Computed values

With r2SCAN, we obtain for AgGa3Cr8Se16 in P-4m2 an atomic volume of 21.6 A^3/atom. With r2SCAN, we obtain for CaY2Al in P4/mmm an atomic volume of 30.6 A^3/atom. With r2SCAN, we obtain for Ti3C2S in P63/mmc an atomic volume of 11.7 A^3/atom. Calculations on C11H19NO6 in P-1 with r²SCAN+rVV10 yield an atomic volume of 7.9 A^3/atom. Calculations on CuNiTe2 in P-4m2 with r²SCAN+rVV10 yield an atomic volume of 21.5 A^3/atom. Calculations on VRuIr2 in Ama2 with r2SCAN yield an atomic volume of 13.7 A^3/atom. Calculations on NaPdAuO4 in Imma with r2SCAN yield an atomic volume of 13.3 A^3/atom. Calculations on Ag2Zn(SCN)4 in C2/c with r2SCAN yield an atomic volume of 20.2 A^3/atom. Measurements on it find a volume of 19.50 Å³/atom (178 K, diffraction). With r²SCAN+rVV10, we obtain for Tl3Pr2NdTe6 in C2/m an atomic volume of 36.2 A^3/atom. Calculations on Li2RhPtCd2In2 in P-4m2 with r2SCAN yield an atomic volume of 17.0 A^3/atom. Calculations on Eu2PdGe in Amm2 with r2SCAN yield an atomic volume of 26.1 A^3/atom. With r2SCAN, we obtain for K3CrRh2Se6 in C2/m an atomic volume of 23.1 A^3/atom. With r²SCAN+U, we obtain for BiCoPaO5 in C2/c an atomic volume of 15.4 A^3/atom. Calculations on C14H18Br2N2O2 in P21/c with r²SCAN+rVV10 yield an atomic volume of 10.1 A^3/atom. Calculations on HfTiSi2 in Pmc21 with r2SCAN yield an atomic volume of 15.9 A^3/atom. With r2SCAN, we obtain for Co2Ni3Pt3 in Pmmm an atomic volume of 12.7 A^3/atom. Calculations on Ca2Rh3Ge in R-3m with r2SCAN yield an atomic volume of 17.6 A^3/atom. With r2SCAN, we obtain for Nb2Ni3Al in P63/mmc an atomic volume of 13.3 A^3/atom. Calculations on La2Ni2Ga3Sn in Cmmm with r2SCAN yield an atomic volume of 20.7 A^3/atom. Calculations on La3CrAl3Ge2 in P-62m with r2SCAN yield an atomic volume of 22.9 A^3/atom. With r²SCAN+rVV10, we obtain for NaHgSb in P63mc an atomic volume of 25.6 A^3/atom. With r2SCAN, we obtain for La3Ga3Ge in Imm2 an atomic volume of 26.2 A^3/atom. With r2SCAN, we obtain for La2Cu2AsO2S in P4mm an atomic volume of 17.6 A^3/atom. Calculations on TlNi2Se2 in I4/mmm with r2SCAN yield an atomic volume of 20.2 A^3/atom. In the lab, it shows a volume of 20.04 Å³/atom (diffraction).